DFT results

LDA+SOC run on KIF2 [P63/mmc], +1.5% (10-10) biaxial strain (remark: without LO-TO splitting) finished: ω_max(Γ) = 475 1/cm
GFN1-xTB (tight binding) run on In4NAs2P [P3m1] (remark: without LO-TO splitting) finished: ω_max(Γ) = 440 1/cm
r2SCAN+D3(BJ) run on rhombohedral bismuth telluride [R-3m], -2.4% uniaxial deformation along [1-100] (remark: without LO-TO splitting) finished: ω_max(Γ) = 149 1/cm; vs experiment: unstrained Bi2Te3 (rhombohedral tetradymite-type, R-3m): highest zone-centre phonon = 138.7 cm⁻¹ (single crystal, 15 K, polarized Raman)
HSE06 run on InZnAu4Ba [I-4m2] (remark: without LO-TO splitting) finished: ω_max(Γ) = 174 1/cm